PET-OMat-S (machine-learned potential) gives a (110)-oriented surface of tetragonal WMoSi<sub>4</sub> (space group P4/mmm) (4.5 Å thin film) a surface energy of 2.03 J/m². GGA-PBEsol predicts that orthorhombic TiSnSe<sub>4</sub> (space group Imma) has a cell volume per atom of 24.2 Å^3/atom. SevenNet-0 (machine-learned potential) gives a (100)-oriented surface of tetragonal In<sub>2</sub>AlP<sub>2</sub>Sb (space group I4mm) (7.4 Å thin film) a surface energy of 0.29 J/m². GGA-PBEsol gives orthorhombic tungsten disilicide (WSi<sub>2</sub>) (space group Fmmm) a calculated band gap of 0.00 eV. Experimentally, WSi2 (hexagonal, P6222) has a band gap of 0.4 eV (film, resistivity vs temperature). HSE predicts that monoclinic Ge<sub>5</sub>Si (space group P2<sub>1</sub>) has a calculated largest energy gap near the Fermi level of 0.982 eV and a calculated E<sub>gap</sub> (HOMO-LUMO) of 0.982 eV. GGA-PBE gives the neutral point defect W<sub>i</sub> in rhombohedral ZrWCB (space group R3m) (28 atoms per supercell) a greatest distance moved by any host atom of 1.788 Å. PET-OMAD-S (machine-learned potential) predicts that orthorhombic CsAg<sub>2</sub>I<sub>3</sub> (space group Cmcm) has a cell volume per atom of 38.8 Å^3/atom. When CsAg2I3 (Pnma) is measured, the volume is 39.52 Å³/atom (diffraction). CHGNet 0.3.0 (machine-learned potential) predicts that a (110)-oriented surface of tetragonal sodium lanthanum oxide (NaLaO<sub>2</sub>) (space group I4<sub>1</sub>/amd) (8.5 Å thin film) has a surface energy of 0.93 J/m². HSE06@PBE predicts that a (0001)-oriented surface of hexagonal germanium dioxide (9.6 Å thin film) has an IP of 9.64 eV. GGA-PBEsol predicts that monoclinic NiCu<sub>5</sub> (space group C2/m) has a lattice parameter a of 12.96 Å, a lattice parameter b of 2.520 Å, a cell parameter along the c axis of 4.322 Å, a density of 9.375 g/cm³, a mean nearest-neighbour (NN) spacing of 2.491 Å and an interaxial angle β in the conventional cell of 109.1 °. PET-OMat-S (machine-learned potential) predicts that hexagonal Pb<sub>2</sub>Si<sub>3</sub>Ge (space group P-6m2) has a cell volume per atom of 27.8 Å^3/atom. PBE+D3(BJ) predicts that a two-dimensional (2D) nanosheet of orthorhombic MoVS<sub>4</sub> (space group Pmma) (3 monolayers) has a work function Φ of 5.98 eV. GGA-PBEsol predicts that the (110) surface of RhO2 (space group P42/mnm) (6.3 Å film) has an electronic DOS in a window of about ±0.2 eV centered on the Fermi energy of 0.794 states/eV per atom. GGA-PBE gives the point defect Hg<sub>In</sub> in chalcopyrite copper indium sulfide (substituted fraction x = 1/8) a lattice parameter a of 5.568 Å, a cell parameter along the c axis of 11.28 Å, a ⟨d⟩ from the doped site to its 4 NNs of 2.578 Å and a change in cell volume per atom of 0.001 %. AM05 gives tetragonal Pb<sub>4</sub>FeRuTa<sub>2</sub>O<sub>12</sub> (space group I4/mmm) an electronic DOS in a window of about ±0.4 eV centered on the Fermi energy of 0.190 states/eV per atom, a near-E<sub>F</sub> spin polarization of -62.70 % and a maximum spin magnetic moment on a single atom of 3.713 Bohr magnetons. GGA-PBE predicts that natrite (sodium carbonate) has a lattice parameter a of 8.958 Å, a lattice parameter b of 5.332 Å and a cell parameter along the c axis of 6.161 Å. Experimentally, Na2CO3 (C2/m) has a = 8.905, b = 5.237, c = 6.045 Å (on the paper's own axes). GGA-PBE predicts that a (11-20)-oriented surface of rhombohedral Ga<sub>2</sub>Al<sub>3</sub>As<sub>4</sub>Sb (space group R3m) (4.1 Å thin film) has a mean nearest-neighbour (NN) spacing of 2.453 Å, a vertical distance between the film's topmost and bottommost nuclei of 3.032 Å and a minimum atomic pair distance r<sub>min</sub> of 2.420 Å. GGA-PBE predicts that a (010)-oriented surface of orthorhombic TiMo<sub>2</sub> (space group Fmmm) (9.1 Å thin film) has a work function Φ of 4.51 eV. DFT-LDA predicts that a two-dimensional (2D) nanosheet of rhombohedral manganese phosphorus triselenide (MnPSe<sub>3</sub>) (space group R-3) (2 monolayers) (remark: not the ground state) has a net spin moment of 0.89 Bohr magnetons per atom. DFT-LDA predicts that a two-dimensional (2D) nanosheet of orthorhombic Ge<sub>2</sub>NBr (space group Pmn2<sub>1</sub>) (1-layer) has a conduction band minimum below the vacuum level of 4.69 eV. TPSS gives a (0001)-oriented surface of corundum-type indium oxide (space group R-3c) (4.9 Å thin film) a calculated minimum direct band gap of 1.320 eV. Measurements on bulk In2O3 (Ia-3) find an optical gap of 3.7 eV. PET-OMAD-S+D3(BJ) (machine-learned potential) gives a (001)-oriented surface of cubic ReSTe (space group F-43m) (5.0 Å thin film) a surface energy of 1.03 J/m². mBJ predicts that GeSiN2O (space group Cm) has a calculated band gap of 5.20 eV. rev-vdW-DF2 gives the point defect Fe<sub>W</sub> (site 1 of 4) in monoclinic W<sub>4</sub>SeTe<sub>7</sub> (space group Pm) (substituted fraction x = 1/8) a ΔE<sub>sub</sub> of 1.16 eV. revTPSS predicts that a neutral Fe vacancy in FeAl6 (space group Cmcm) (28-atom cell, Al-rich) (remark: doubtful: it includes the strain energy of another functional's geometry) has a ΔE<sub>f</sub> of 1.29 eV. r²SCAN gives a (10-10)-oriented surface of hexagonal close-packed palladium (19.2 Å thin film) a surface energy of 1.56 J/m². As measured, Pd (fcc, Fm-3m) has a mean surface energy of 2.1 J/m². PBE0@PBE predicts that a (010)-oriented surface of orthorhombic HZO (HfZrO<sub>4</sub>) (space group Pmmn) (7.1 Å thin film) has a calculated band gap of 6.14 eV. GGA-PBEsol predicts that wurtzite ZnO (space group P63mc) has a lattice parameter a of 3.238 Å and a cell parameter along the c axis of 5.226 Å. As measured, it has a = 3.25, c = 5.204 Å (bulk). GGA-PBE gives monoclinic Zr<sub>3</sub>Ti<sub>4</sub>NbN<sub>8</sub> (space group Pm) a lattice parameter a of 5.418 Å, a lattice parameter b of 3.117 Å, a cell parameter along the c axis of 10.32 Å and an interaxial angle β in the conventional cell of 100.0 °. DFT-LDA gives the (001) surface of Ta2NbC3 (space group Immm) (4.7 Å film) a work function Φ of 4.19 eV. r²SCAN predicts that the (11-20) surface of InAlAsSb (space group P3m1) (6.5 Å film) has a conduction band minimum below the vacuum level of 4.28 eV. GGA-PBEsol gives the (10-10) surface of NiPt (space group R-3m) (6.2 Å film) a net spin moment of 0.56 Bohr magnetons per atom.